phonons alone in r²SCAN, at 300 K predicts that tetragonal intermetallic YPd5Zn2 in I4/mmm (spin-orbit: if heavy) has a phonon-limited resistivity at 300 K in r2SCAN, with any correction for spin-orbit coupling of 14.78 μΩ cm and a mean free path of electrons at 300 K in r2SCAN, with any correction for spin-orbit coupling of 15.2 nm.
LDA predicts that hexagonal Pt2Te3 (platinum telluride) in P63/mmc has a volume of 22.5 Å³ per atom. Experiment gives Pt2Te3 (R-3m) a volume of 23.54 Å³/atom (diffraction).
r2SCAN gives CaCu4N2 in P42/mnm a root-mean-square Fermi velocity of 3.03 10⁵ m/s, a plasma frequency along a of 2.16 eV, a plasma frequency along b of 2.16 eV and a plasma frequency along c of 3.92 eV.
r2SCAN predicts that trigonal BaLa4Ti4O15 (barium lanthanum titanium oxide) in P-3c1 has a shear modulus of 83 GPa and a Young's modulus of 213 GPa.
r²SCAN+U predicts that trigonal CaUF6 (calcium uranium fluoride) in P31m has a shear modulus of 42 GPa and a Young's modulus of 110 GPa.
r²SCAN+U predicts that orthorhombic HfV3O8 (hafnium vanadium oxide) in Pca21 (remark: the magnetic order is undecided) has a largest atomic moment of 0.85 μB, a magnetisation of 0.29 T and a lead of parallel spins over the best other order of 0.0 meV per magnetic atom.
r²SCAN+rVV10 predicts that CsYCoS3 in Cmcm has a volume of 26.4 Å³ per atom.
r2SCAN gives the (113) surface plane of orthorhombic intermetallic Ta2WRe in Cmmm a work function of 4.54 eV.
LDA predicts that ScHf3N4 in P4/nmm has a formation energy of -2.19 eV per atom.
phonons alone in r²SCAN, at 300 K predicts that trigonal Ho3N2 (holmium nitride) in P-3m1 has a mean free path of electrons at 300 K in r2SCAN of 9.4 nm.
r²SCAN+U with independent particles and r²SCAN+U's gap, at long wavelengths predicts that monoclinic cupric oxide in P21/c has a long-wave birefringence by independent particles of 0.550 and a long-wave refractive index by independent particles of 2.79. Experimentally, CuO (C2/c) has a refractive index of 2.63 (at 589 nm, 298 K). Experimentally, CuO (tenorite, C2/c) has a size of the birefringence of 0.54 (single crystal).
r2SCAN gives tetragonal Cu3SiS4 in I-42m a least plasma energy over polarisations of 2.48 eV, a ratio of the second-greatest to the greatest of the three principal plasma energies of 1, a share of sunlight that a flat surface absorbs of 72 %, a transmittance of daylight through a film 200 nm thick of 35 %, a plasmonic quality −ε1/ε2 at 555 nm of 0.00 and a reflectance at 555 nm of 14 %.
r²SCAN+rVV10 gives monoclinic VNbTe2Cl6O2F8 in Cm a theoretical band gap of 2.77 eV.
r²SCAN, with independent particles gives PrOs4B4 in P42/n a film's extinction coefficient k at 193 nm of 2.13, a film's refractive index n at 193 nm of 2.07 and a thickness for an optical density of 3 at 193 nm of 49 nm.
r²SCAN with the coupling to phonons predicts that AlB2 in I41/amd has a Sommerfeld coefficient γ in r2SCAN, with any correction for spin-orbit coupling of 1.34 mJ/(mol K²).
r²SCAN+U predicts that trigonal AgCuRh2O4 (silver copper rhodium oxide) in P-3m1 has a volume of 11.8 Å³ per atom.